{"compound": "tetragonal Al3Mg2Si5", "space_group": "No. 123", "method": "DFT-r2SCAN", "magnetic moment per atom [μ_B/atom]": 0.00}
{"compound": "double perovskite bismuth nickel manganese oxide", "space_group": "No. 14", "method": "r²SCAN+U", "volume [Å3/atom]": 11.6}
{"compound": "tetragonal Be3Gd2O12W2", "space_group": "No. 142", "method": "DFT-HSE06", "calculated lowest direct bandgap [eV]": 4.05}
{"compound": "cubic LiRhSnZr", "space_group": "No. 216", "method": "DD-r²SCANH with spin-orbit coupling", "DD-r2SCANH minimum direct gap minus fundamental gap [eV]": 0.53}
{"compound": "trigonal lithium niobate", "method": "DFT-r2SCAN", "remark": "without LO-TO splitting", "maximum zone-center phonon frequency (no LO-TO splitting) [cm⁻¹]": 889, "expt.": "LiNbO3 (R-3): highest zone-centre phonon 738 cm⁻¹ (powder, Raman scattering)"}
{"compound": "monoclinic Al3Be2Mn2Rh5Se16 (0 0 1)", "space_group": "No. 10", "method": "DFT-r2SCAN", "remark": "may be polar", "surface energy per unit area [J m⁻²]": 0.80}
{"compound": "YZrN2", "space_group": "R-3m", "system": "spin-orbit: if heavy", "method": "isotropic Eliashberg theory in r²SCAN", "Tc (iso. Eliashberg, r2SCAN, incl. any SOC correction) [K]": 1.8}
{"compound": "cubic AlInLi2", "space_group": "No. 216", "method": "DFT-r2SCAN", "magnetic moment per atom [μ_B/atom]": 0.00}
{"compound": "cubic IrMo6Re", "space_group": "No. 200", "method": "DFT-r2SCAN", "attenuation length at a wavelength of 30.4 nm from time-dependent DFT [nm]": 7.0, "attenuation length at a wavelength of 58.4 nm from time-dependent DFT [nm]": 4.6, "TDDFT reflectance at 30.4 nm [%]": 2.88, "TDDFT reflectance at 58.4 nm [%]": 40.0}
{"compound": "Ba2Ti2O5", "space_group": "P4/mmm", "method": "DFT-r2SCAN", "magnetic moment per atom [μ_B/atom]": 0.00}
{"compound": "CHOF3", "space_group": "Cmc21", "method": "r²SCAN+rVV10", "volume [Å3/atom]": 10.4}
{"compound": "cubic TmS (thulium monosulfide)", "space_group": "No. 225", "method": "DFT-r2SCAN", "compression modulus [GPa]": 112}
{"compound": "monoclinic CaO2 (calcium peroxide)", "space_group": "No. 15", "method": "DFT-r2SCAN", "formation energy from the elements [eV/atom]": -2.16, "expt.": "CaO2 (tetragonal, I4/mmm): formation enthalpy -659 kJ/mol"}
{"compound": "Fe3Rh", "space_group": "I4/mmm", "system": "(101) surface", "method": "DFT-r2SCAN", "E_vac − EF [eV]": 4.08}
{"compound": "monoclinic In8Sn3Te19Tl4", "space_group": "No. 5", "method": "r²SCAN+rVV10", "volume [Å3/atom]": 36.1}
{"compound": "tetragonal Al20P15Si4", "space_group": "No. 119", "method": "DFT-r2SCAN", "width of the photon-energy range with indefinite permittivity [eV]": 0.33, "chroma C*": 5, "color coordinate L*": 62, "CIELAB a*": -3, "b* value": -4, "lowest plasma energy ħω_p over all polarisations [eV]": 0.00}